First-principles data

HSE06 run on monoclinic ordered Mg0.5Cd0.5Se in C2/m (remark: doubtful: it includes the strain energy of another functional's geometry) finished: ΔEf = -1.0 eV/atom
PBEsol run on Co2PtAl3 in P4/mmm finished: ΔEf = -0.7 eV/atom
TPSS run on tetragonal Fe2CoNi4W in P4/mmm, 1 + 1 superlattice (remark: doubtful: it includes the strain energy of another functional's geometry) finished: ΔEf = 0.0 eV/atom
WC run on cubic MnCo2Sn in Fm-3m (remark: doubtful: it includes the strain energy of another functional's geometry) finished: ΔEf = -0.1 eV/atom; vs observed: formation enthalpy -62.41 kJ/mol (powder, 298 K, high-temperature direct synthesis calorimetry)
GAM run on FeCoNi2 in P4/mmm finished: ΔEf = -0.1 eV/atom
HSE06 run on orthorhombic ordered Mg0.75Zn0.25Se0.25S0.25Te0.5 in Pmm2, 1 + 1 superlattice finished: ΔEf = -1.1 eV/atom
HSE06 run on orthorhombic IrPtSi2 in Pmc21, 3 + 3 superlattice finished: ΔEf = -0.9 eV/atom
vdW-DF-C09 run on rhombohedral hafnium indium carbide (Hf2InC) in R-3m (remark: doubtful: it includes the strain energy of another functional's geometry) finished: ΔEf = -0.8 eV/atom
PBEsol run on SnGeS4 in P2221, 2 + 2 superlattice finished: ΔEf = -0.3 eV/atom
PET-OMat-S+D3(BJ) (machine-learned potential) run on monoclinic ordered CaMg2Se1.5S1.5 in P2/m, 1 + 1 superlattice finished: ΔEf = -1.7 eV/atom
PBEsol+D3(BJ) run on monoclinic Cs2BiSbTe4 in Pm, 1 + 1 superlattice (remark: doubtful: it includes the strain energy of another functional's geometry) finished: ΔEf = -0.6 eV/atom
optB86b-vdW run on tetragonal CaNi2GeSi in P4/nmm (remark: doubtful: it includes the strain energy of another functional's geometry) finished: ΔEf = -0.6 eV/atom